Crystal & Space group & Method & Remark & Result & measured \\
\hline
sperrylite (PtAs$_{2}$) & - & r2SCAN+rVV10 & - & calculated least direct gap 1.19 eV & - \\
Lu$_{2}$O$_{3}$ & Ia$\bar{3}$, cubic & r2SCAN+D4 & - & elastic constant C33 250 GPa; elastic constant C44 84.0 GPa; elastic constant C66 84.0 GPa & - \\
wurtzite AlN & - & revTPSS & without LO-TO splitting & highest zone-center phonon 715 cm-1 & AlN (F-43m): highest zone-centre phonon = 646 cm⁻¹ (film, infrared spectroscopic ellipsometry) \\
Al$_{3}$Pt$_{2}$ & P$\bar{3}$m1, trigonal & DFT (PBEsol) & - & lattice constant a 4.205 Å; lattice constant c 5.181 Å & a = 4.207, c = 5.173 Å (Ni2Al3 type, powder XRD with LaB6 standard) \\
NiHoSb & F$\bar{4}$3m, cubic & rev-vdW-DF2 & - & formation energy -0.93 eV/atom & - \\
YbKSiS$_{4}$ & P2$_{1}$, monoclinic & DFT (PBE) & - & spin moment of Yb 0.57 μB & - \\
fluorite CaF$_{2}$ & - & PET-MAD (a learned potential that was trained on r2SCAN), at its own relaxed structure and not DFT's & - & volume 13.5 Å³/atom & volume = 13.59 Å³/atom (diffraction) \\
bixbyite-type Tm$_{2}$S$_{3}$ & - & MS2 & 4f levels left out & calculated band gap 2.50 eV & Tm2S3 (cubic): band gap = 2.43 eV \\
AuCl$_{3}$ & P2$_{1}$/c, monoclinic & r2SCANh & - & volume 28.2 Å³/atom & volume = 26.81 Å³/atom (diffraction) \\
Ti$_{3}$Na$_{2}$O$_{7}$ & P2$_{1}$/m, monoclinic & revPBE & - & calculated least direct gap 3.06 eV & optical gap = 3.7 eV (pristine, undoped, UV-vis diffuse reflectance) \\
AlNb$_{2}$C MAX phase & P6$_{3}$/mmc, hexagonal & revPBE+D3 & - & elastic constant C33 328 GPa; elastic constant C44 162 GPa; elastic constant C66 117 GPa & - \\
geikielite (MgTiO3) & R-3 & revPBE+D3 & - & highest phonon at Γ with LO-TO splitting 800 cm⁻¹ & - \\
eulytite-type Bi$_{4}$Ge$_{3}$O$_{12}$ & - & r2SCAN, corrected for spin-orbit coupling & - & calculated least direct gap 3.76 eV & band gap = 4.1 eV (eulytite, 298 K, approximate value) \\
ZrCl4 & P2/c & revPBE & it relaxed far from the starting structure & formation energy -1.81 eV/atom & formation enthalpy = -230 kcal/mol (298 K) \\
NaH$_{3}$Se$_{2}$O$_{6}$ & P2$_{1}$/c, monoclinic & BLYP & - & formation energy -0.99 eV/atom & formation enthalpy = -1316.6 kJ/mol (single crystal, 298.15 K, solution/reaction calorimetry) \\
A15 Cr$_{3}$Si & - & vdW-DF-cx & - & calculated band gap 0.00 eV & band gap = 0 eV (A15, metallic, no gap) \\